Computed values

[GGA-PBE] trigonal AlGaP2 (11-20) surface [P3m1], 9.6-Å-thick slab: ionization potential (IP) = 5.73 eV
[r²SCAN+rVV10] L12 Fe3Pd [Pm-3m], (111) surface, 6.4 Å film: magnetization M = 2.31 μB per atom
[GGA-PBEsol] cubic NiW3 (111) surface [Pm-3m], 8.9-Å-thick slab: vacuum work function = 5.11 eV
[GGA-PBE] tetragonal Al2CuNi (110) surface [P4/mmm], 8.3-Å-thick slab: surface formation energy = 1.26 J m⁻²
[DFT-LDA] CaSb2, (010) slab, thickness t ≈ 9 Å: vacuum work function = 3.96 eV
[PBE+D3(BJ)] tetragonal InAlGa8As10 [P-4] (remark: doubtful: it includes the strain energy of another functional's geometry): mixing energy relative to Ga4AlAs5 and Ga4InAs5 in the I-4 structure = 2.429 meV/atom
[LAK] monoclinic Zr3Ti3N4 [Cm] (remark: doubtful: it includes the strain energy of another functional's geometry): heat of formation = -1.37 eV/atom
[DFT-LDA] cubic RuMoV2 [Fm-3m]: electronic DOS in a window of about ±0.2 eV centered on the Fermi energy = 0.556 states/eV per atom
[HSE06@PBE] MoSeTe [P3m1]: calculated energy gap = 0.62 eV
[r2SCAN meta-GGA] orthorhombic Ta3B4 [Immm], neutral vacancy on the Ta sublattice (7-fold site), 35-atom simulation cell, B-rich chemical potentials: formation enthalpy = 1.21 eV
[GW (G0W0@PBE)] monoclinic WSSe [Pm]: calculated energy gap = 1.34 eV [experimental value: WSSe (P3m1): optical gap = 1.84 eV (film, 1 layer, photoluminescence band centre)]
[rev-vdW-DF2] trigonal VHfS4 [P-3m1], Nb substitutional on vanadium, 1 of 4 replaced: substitution energy = -0.78 eV
[HSE06 hybrid DFT] monoclinic BiScSb2Se3Te3 [Pm]: calculated energy gap = 0.97 eV
[GGA-PBEsol] Tl2O3 [R-3c], neutral Tl interstitial, 30-atom cell: calculated ε(lowest unoccupied) − ε(highest occupied) = 0.000 eV
[PBE+D3(BJ)] As2S3 [C2/m], Si substituting for As (6-fold site), 1 in 12: unit-cell parameter a = 12.80 angstrom, b-axis lattice constant = 3.583 angstrom, length of lattice vector c = 8.887 angstrom, mean dopant–neighbour distance over the 6 closest atoms = 2.337 angstrom, relative change in mean atomic volume = -0.941 %
[PBE+D3(BJ)] hexagonal SbVS4 [P-6m2], Hg substitutional on Sb, 1 of 4 replaced: electronic DOS in a window of about ±0.4 eV centered on the Fermi energy = 0.626 states/eV per atom, degree of spin polarisation around EF = -11.24 %, max. atomic spin moment ms = 0.480 Bohr magnetons
[revTPSS] trigonal AlScGa4Y2N8 [P3m1]: calculated energy gap = 1.78 eV
[GGA-PBEsol] triclinic Ga3AlIn8P12 [P1]: harmonic mean of the directional hole effective masses = 0.162 m_e, mixing energy relative to In2GaP3 and In2AlP3 in the Cm structure = 0.175 meV/atom
[DFT-LDA] monoclinic Zn2SiGeN4 [Pc] (remark: doubtful): harmonic mean of the directional hole effective masses = 1.043 m_e
[GGA-PBE] monoclinic CuAl [C2/m]: shortest nearest-neighbor distance = 2.554 angstrom
[GGA-PBE] 1T-SnSe2 [P-3m1], Sb substitutional on Sn, 1 of 9 replaced (remark: doubtful: it includes the strain energy of another functional's geometry): substitution energy = 0.55 eV
[GGA-PBEsol] beta-Si3N4 (0001) surface, 4.4-Å-thick slab (remark: doubtful: it includes the strain energy of another functional's geometry): surface formation energy = 3.04 J m⁻² [experimental value: Si3N4 (phase not stated): mean surface energy = 1.8 J/m² (clean powder)]
[PET-OMat-S (machine-learned potential)] monoclinic NiRuGe2 (001) surface [P2_1/m], 12.6-Å-thick slab: surface formation energy = 1.44 J m⁻²
[GGA-PBEsol] orthorhombic Zr5HfN6 [Pmmm], C substitutional on N (site 4 of 4), 1 of 12 replaced: substitution energy = 1.78 eV